DFT results

Formula & Space group & Case & Method & Computed band gap [eV] & expt. \\
\hline
ordered Hg$_{0.75}$Zn$_{0.25}$Te & Fmm2 & - & HSEsol & 0.30 & - \\
Co3Pt4Cu5 & P3m1 & -1.5% uniaxial strain along [11-20] & HISS & 0.00 & - \\
YBi & Pm-3m & - & hybrid DFT (HSE06) & 0.00 & YBi (Fm-3m): band gap = 0 eV (metallic, no gap) \\
Mo1 O8 Ta3 & I4/mmm & - & DFT (r2SCAN) & 0.00 & - \\
C$_5$H$_5$Br$_3$GaN & P2$_1$/c & - & HSE06+D3(BJ) & 4.91 & - \\
La1 Ru1 Si1 Sn1 & P2$_1$/m & constrained to the LaRuGeSi lattice & DFT (r2SCAN) & 0.00 & - \\
C2 Hf3 S2 Ti1 & P-3m1 & - & DFT (LDA) & 0.00 & - \\
FePtF6 & P-31c & no spin & hybrid DFT (HSE06) & 2.49 & - \\
Cu6Hf2TaAs6 & P-31m & -3% biaxial strain in the (11-20) plane & DFT-PBEsol & 0.00 & - \\
Cu2 Ge1 Hg1 Se3 Te1 & Amm2 & - & hybrid DFT (HSE06) & 0.17 & - \\
K2Rb2TeSe & Imma & - & hybrid DFT (HSE06) & 2.83 & - \\
C13H12N2O2 & P-1 & +0.8% biaxial strain in the (001) plane & HSE06+D3 & 3.60 & - \\
Ag4Ge2S4TeSe & Cm & +2% biaxial strain in the (001) plane & GW (G₀W₀@r2SCAN) & 1.29 & - \\
silica (SiO$_2$) & C2/m & - & DFT-PBEsol & 5.70 & SiO2 (phase not stated): band gap = 9.0 eV (300 K) \\
Hf1 Pt1 S3 Te1 & P3m1 & constrained to the TiPtS$_3$Te lattice & r2SCAN+rVV10 & 0.15 & - \\
ordered Sr$_{0.25}$Ca$_{0.75}$Cu & P3m1 & under uniaxial strain of +1% in the [1-100] direction & DFT (LDA) & 0.00 & - \\
NbPt7 & Fm-3m & - & HSE12 & 0.00 & - \\
C6Cl4S6Ru2 & C2/m & at 2 GPa & hybrid DFT (HSE06) & 2.73 & - \\
Ba2 Cl2 O1 S1 & C2 & - & rev-vdW-DF2 & 2.12 & - \\
Na3 Se4 Ta1 & I-42m & - & SCAN0 & 4.06 & - \\
WNb2S4Se2 & P3m1 & +4.5% biaxial strain in the (0001) plane & vdW-DF2 & 0.00 & - \\
C1 Ge1 Sn1 & F222 & - & DFT (r2SCAN) & 0.00 & - \\
Co2 La1 Zn2 & I4/mmm & - & DFT (LDA) & 0.00 & - \\
TaWMo3 & Cm & -2.4% biaxial strain in the (001) plane & DFT (r2SCAN) & 0.00 & - \\
Cd8 S3 Se1 Te4 & Pm & at 4 gigapascals & TPSS & 0.27 & - \\
As1 Bi1 Ga2 & I-42d & at 4.5 gigapascals & AM05 & 0.00 & - \\
CaNiSb2 & P4/nmm & - & hybrid DFT (HSE06) & 0.00 & - \\
Re8Ge & I4/mmm & - & hybrid DFT (HSE06) & 0.00 & - \\
Ca1 Ga6 Ni1 & P4/mmm & - & LDA (VWN) & 0.00 & - \\
ZrMoWO8 & Cm & at 12 GPa & DFT-PBEsol & 3.03 & - \\
Hf10PdPt & C2/m & - & DFT (LDA) & 0.00 & - \\
lanthanum tantalate (LaTaO$_4$) & I4$_1$/a & - & DFT (r2SCAN) & 5.15 & - \\